Simulation summary

[PBEsol] Mg2Sn3O8 (space group #12): E_f = -2.0 eV per atom
[r2SCAN] BaPdAgSb2 (space group #67), Sn_Sb center (4-fold site), 1 of 12 replaced: D(E) averaged from about 0.4 eV below to about 0.4 eV above EF = 0.364 states/eV per atom
[MACE-MPA-0 (machine-learned potential)] Pb2HfTiO6 (space group #8), neutral V_O center (site 2 of 4), 30-atom host supercell, chemical potentials taken from the elemental phases: E_form = 5.1 eV
[HSE06] MgPt4Ni2Pd2 (space group Imm2): D(E) averaged from about 0.4 eV below to about 0.4 eV above EF = 0.395 states/eV per atom, degree of spin polarisation around EF = -14.21 %, maximum atom-resolved spin moment = 1.448 μB
[r2SCAN] Ni3Au4 (space group #139): a = 2.856 angstrom, unit-cell parameter c = 24.93 angstrom
[r2SCAN+D3(BJ)] WN2 (space group P6422), (11-20) surface, 9.7 Å film: workfunction = 5.3 eV
[LDA] Fe2ZnAl (space group P4/mmm): net magnetic moment μ = 1.0 μ_B/atom
[HSE06] post-perovskite MgGeO3 (space group Cmcm): computed E_gap = 4.8 eV [expt.: MgGeO3 (Pbca): optical gap = 5.68 eV (polycrystal, 295 K, diffuse reflectance)]
[r2SCAN+rVV10] Ni5Si3 (space group P63/mcm), Al substituting for Ni (8-fold site), 1 in 20: D(E) averaged from about 0.4 eV below to about 0.4 eV above EF = 0.329 states/eV per atom
[N12-SX] HfTi2SiO8 (space group #44): computed E_gap = 3.5 eV
[PET-MAD-S 1.6 (machine-learned potential)] RuSbP (space group #31), neutral V_Sb center, 24-atom host supercell, chemical potentials taken from the elemental phases: E_form = 2.0 eV
[r2SCAN+D3(BJ)] In3Ga5N8 (space group #6), neutral V_Ga center (site 4 of 5), 32-atom host supercell, chemical potentials taken from the elemental phases: E_form = 7.5 eV
[HSE06] Fe6Co2N(1 0 1) surface (space group #139), t_film = 8.2 Å: D(E) averaged from about 0.2 eV below to about 0.2 eV above EF = 0.172 states/eV per atom, degree of spin polarisation around EF = -3.18 %, maximum atom-resolved spin moment = 3.221 μB
[r2SCAN] Fe13SnGe2 (space group #123): computed E_gap = 0.0 eV
[HSEsol] MgWPd6 (space group P4/mmm): D(E) averaged from about 0.4 eV below to about 0.4 eV above EF = 0.267 states/eV per atom
[BEEF-vdW] NiGa2O4 (nickel gallium oxide) (space group #141): D(E) averaged from about 0.4 eV below to about 0.4 eV above EF = 0.435 states/eV per atom, degree of spin polarisation around EF = -99.99 %, maximum atom-resolved spin moment = 1.558 μB
[r2SCAN] Ca4ZrPd5, thin (110)-oriented layer, around 10 Å thick, {110} surface in the parent cubic setting, substitutional La on the outermost Ca sites: workfunction = 2.8 eV
[r2SCAN] Ru2Co (space group #187): cell volume per atom = 13 A^3/atom
[HSE06] PtPdNi2 (space group R-3m), (11-20) surface, 4.0 Å film (remark: doubtful: the cells may be in different spin or electronic states, so their differences needn't come from the stated change): net magnetic moment μ = 0.8 μ_B/atom
[PBEsol+U] CoPtF6 (space group #163): single-crystal elastic constant C13 = 46.86 GPa, single-crystal elastic constant C33 = 96.38 GPa, single-crystal elastic constant C44 = 42.03 GPa, maximum atom-resolved spin moment = 2.685 μB, Poisson's ratio (Voigt–Reuss–Hill average) = 0.286
[r2SCAN] Ga4P2AsSb (space group #17), Sn_As center, 1 of 4 replaced (remark: doubtful): net μ_spin per cell = 0.321 μB, maximum atom-resolved spin moment = 0.052 μB
[r2SCAN] In2TeSe (space group R-3m), neutral Te vacancy, 28-atom cell: D(E) averaged from about 0.4 eV below to about 0.4 eV above EF = 0.327 states/eV per atom
[HSEsol] Co2Pd(10-10) surface (space group #189), t_film = 11.7 Å (remark: doubtful: the cells may be in different spin or electronic states, so their differences needn't come from the stated change): net magnetic moment μ = 1.5 μ_B/atom
[optB88-vdW] AlB2 (space group P6/mmm), (10-11) surface, 14.2 Å film: D(E) averaged from about 0.2 eV below to about 0.2 eV above EF = 0.086 states/eV per atom